DFT results

With the Hubbard-I limit (on PBEsol, with multiplets scaled to measurement), we obtain for Tm2Ir3Cu (space group R-3m) a f ion's valence in the Hubbard-I limit of 3 and an energy to bring an electron from the filled bands into the f shell, in the Hubbard-I limit of 2.1 eV. With the Hubbard-I limit (on PBEsol, with multiplets scaled to measurement), we obtain for HoAg2In (space group Fm-3m) a f ion's valence in the Hubbard-I limit of 3 and an energy to bring an electron from the filled bands into the f shell, in the Hubbard-I limit of 2.2 eV.